When the (100) surface of Zn6S5Se in C2 (11.5 Å film) is calculated with r²SCAN, the E$_{vac}$ − E$_{VBM}$ is 6.19 eV.

We ran LDA on NpAsS in P4/nmm, No. 129 and found that its electronic DOS in a window of about ±0.4 eV centered on the Fermi energy is 1.798 states/eV per atom, its near-E$_F$ spin polarization is 83.78 % and its largest local spin magnetic moment μ$_{spin}$ is 3.187 μB.

We ran LDA on the InPt$_2$U$_2$(100) surface in P4$_2$/mnm, No. 136 (11.1 Å thin film) and found that its calculated band-gap energy is 0.00 eV. Measurements on bulk InPt2U2 (P42/mnm) find a band gap of 0 eV (metallic, no gap).

We ran r2SCAN+SOC on neutral interstitial H in RuNb$_4$ in P$\bar{1}$, No. 2 (periodic cell with 35 atoms) and found that its electronic DOS in a window of about ±0.4 eV centered on the Fermi energy is 0.707 states/eV per atom.

When an ultrathin sheet of ZrCu$_2$S$_3$ in P2$_1$/m, No. 11 (thickness of 2 layers) is calculated with rVV10 (remark: doubtful: the cells may differ in a second way, such as a distortion that only some of them made, so their differences needn't come from the stated change), the EA is 4.76 eV.

We ran r²SCAN on Li substituting for Pd in LaPt4Pd in P-6m2 (1 in 6) and found that its substitution energy is -0.53 eV.

We ran r²SCAN on Zn$_2$Cd$_3$MgTe$_6$ in Cm, No. 8 and found that its cell volume per atom is 32.7 Å³ per atom.

We ran HSE06 on AlWNbTi in P4mm, No. 99 and found that its electronic DOS in a window of about ±0.2 eV centered on the Fermi energy is 0.399 states/eV per atom and its average Fermi velocity is 3.073 10⁵ m/s.

When an ultrathin sheet of Bi$_2$Cu$_2$O$_2$SSe in P4mm, No. 99 (1-layer slab) is calculated with PBEsol+D3(BJ) (remark: doubtful: it includes the strain energy of another functional's geometry), the ΔH$_f$ is -0.49 eV atom⁻¹.

We ran r2SCAN+rVV10 on a neutral Ti-on-Ge antisite in Na2TiGeO5 in P4/nmm (36-atom cell, from the pure elements) and found that its ΔE$_f$ is -4.07 eV.

When Zn$_4$Ba$_3$Ge$_2$ in C2/m, No. 12 is calculated with r²SCAN, the cell volume per atom is 27.9 Å³ per atom.

When the (11-20) surface of Hf2Ni4ZnGa in P-3m1 (10.1 Å film) is calculated with HSE06, the electronic DOS in a window of about ±0.2 eV centered on the Fermi energy is 0.451 states/eV per atom.

When HgLiRb$_2$F$_6$ in Fm$\bar{3}$m, No. 225 is calculated with r2SCAN-L, the electronic DOS in a window of about ±0.4 eV centered on the Fermi energy is 0.466 states/eV per atom.

We ran PBEsol on VTi$_3$C$_2$P$_2$ in P3m1, No. 156 and found that its bulk modulus K is 210 GPa.

We ran PBEsol on Ga$_2$Pt$_7$Ba$_3$ in C2/m, No. 12 (remark: doubtful: it relaxed to a cell whose proportions differ from the given one's by over 8%) and found that its cell volume per atom is 19.8 Å³ per atom.

We ran r²SCAN on the (10-10) surface of Y3Rh2NiIn3 in P-62m (6.4 Å film) and found that its mean NN distance is 2.732 angstrom, its geometric slab thickness excluding atomic radii is 4.944 angstrom and its shortest nearest-neighbor distance is 2.620 angstrom.

When a neutral In-on-Ti antisite (11-fold site) in Ga$_2$InTi$_5$ in I4/mcm, No. 140 (periodic cell with 32 atoms) is calculated with r²SCAN, the average outward displacement of the defect's nearest neighbors is 0.066 angstrom and the maximum displacement of a host atom from its unrelaxed position is 0.343 angstrom.

We ran r2SCAN+SOC on the PtSrBaSi(11$\bar{2}$0) surface in R3m, No. 160 (6.4 Å thin film) and found that its calculated band-gap energy is 0.00 eV.

We ran HSE06 on the Ga$_4$Rh(001) surface in P$\bar{4}$2$_1$c, No. 114 (6.5 Å thin film) and found that its workfunction is 4.47 eV.

We ran LDA on the Al$_4$RhRu$_3$(110) surface in P4/mmm, No. 123 (10.5 Å thin film) (remark: doubtful: it includes the strain energy of another functional's geometry) and found that its surface energy γ is 2.63 J m⁻².

We ran SCAN+rVV10 on the Ba$_4$As$_2$O(100) surface in I4mm, No. 107 (7.6 Å thin film) (remark: doubtful: it includes the strain energy of another functional's geometry) and found that its surface energy γ is 0.74 J m⁻².

We ran HSE06 on Al$_5$InN$_5$As in P3m1, No. 156 and found that its electronic DOS in a window of about ±0.4 eV centered on the Fermi energy is 0.073 states/eV per atom.

We ran PBEsol on a neutral Cl vacancy (site 2 of 3) in RbCuCl3 in C2/c (40-atom cell) (remark: doubtful) and found that its cell spin magnetic moment is 7 μB.

When the Cs$_2$PoAt$_6$(111) surface in Fm$\bar{3}$m, No. 225 (6.9 Å thin film) is calculated with r2SCAN+D3(BJ), the EA is 3.99 eV.

We ran r²SCAN on CuBa$_2$Si$_3$ in Fmmm, No. 69 and found that its ΔH$_f$ is -0.50 eV atom⁻¹.

We ran r²SCAN on MoV$_2$CrN$_4$ in P3m1, No. 156 and found that its electronic DOS in a window of about ±0.2 eV centered on the Fermi energy is 0.436 states/eV per atom, its isotropic shear modulus μ (Hill approximation) is 256.9 GPa, its Young's modulus (Voigt–Reuss–Hill average) is 622.6 GPa, its c$_{11}$ is 644.0 GPa, its c$_{12}$ is 160.4 GPa and its c$_{13}$ is 206.0 GPa.

We ran r²SCAN on a (001)-oriented slab of InRh$_2$Ta$_2$ (ca. 8 Å thick, in the ordered crystal's own setting) and found that its electronic DOS in a window of about ±0.2 eV centered on the Fermi energy is 1.047 states/eV per atom.

We ran r²SCAN on Zn$_6$Zr$_2$Ca in P6/mmm, No. 191 and found that its length of lattice vector a is 7.572 angstrom and its c is 3.250 angstrom.

We ran rMS-RPBEl on a neutral Pt-on-Pd antisite (site 3 of 4) in Pd$_9$PtNb$_2$ in P4/mmm, No. 123 (vs. pure elements, 24 atoms/cell) (remark: doubtful: it includes the strain energy of another functional's geometry) and found that its ΔE$_f$ is -0.37 eV.

When Sc6Ir5Pt in Cmmm is calculated with r2SCAN+SOC, the electronic DOS in a window of about ±0.4 eV centered on the Fermi energy is 0.331 states/eV per atom.

We ran PBEsol on MoCoGa in I4mm and found that its cell volume per atom is 12.8 Å³ per atom.

When the Pt$_2$CoFe(100) surface in I4/mmm, No. 139 (7.5 Å thin film) is calculated with SevenNet-l3i5 (machine-learned potential), the surface energy γ is 1.99 J m⁻².